Simulation summary

lanthanum disilicate (#12)
functional: PBEsol+SOC
remark: doubtful
direction-averaged hole mass mh (harmonic mean): 1.269 m₀

Mn₃WO₆ (#148), -1% uniaxial strain along [11-20]
functional: r²SCAN
remark: not the ground state; doubtful
direction-averaged hole mass mh (harmonic mean): 2.278 m₀

carbon diselenide (#136), at 4 GPa
functional: HSE06+D3
volume: 23.5 A^3/atom

PbZnS₂O₈ (#147)
functional: GGA-PBEsol
C13: 36.65 GPa
C33: 92.56 GPa
C44: 28.85 GPa
Poisson's ratio (Hill): 0.246
isotropic aggregate VP: 4.083 km/s
vt (polycrystal): 2.371 km/s

ZnTa2O6 (P42/mnm)
functional: vdW-DF2
electron band mass: 0.90 m₀

hexagonal close-packed nickel, -3% biaxial strain in the (10-10) plane
functional: LDA (VWN)
magnetization M: 0.58 μ_B/atom
expt.: unstrained Ni (Fm-3m): saturation moment per atom 0.62 μB (experimental value quoted from the CRC Handbook)

GeSnSTe (#160)
functional: GGA-PBEsol
remark: doubtful: the gap is so narrow that the bands may be inverted
electron band mass: 0.12 m₀

Cr₄AuGeC₂ (#187)
functional: HSE
calculated band gap: 0.00 eV

LaMnAl₆ (#123), spins alternating (100) planes
functional: HSE
mean density of states in a window of roughly ±0.4 eV centred on EF: 0.320 states/eV per atom
max. atomic spin moment ms: 3.404 μ_B

WCrPt2 (Cmmm)
functional: rSCAN
remark: not the ground state
volume: 15.0 A^3/atom

TiFe6Ge4Si2 (P6/mmm)
functional: r²SCAN
remark: doubtful: this method may have relaxed the cell to another structure than the given one
formation energy per atom: -0.15 eV atom⁻¹

MgZrIrAl (#216)
functional: GGA-PBEsol
electron band mass: 1.21 m₀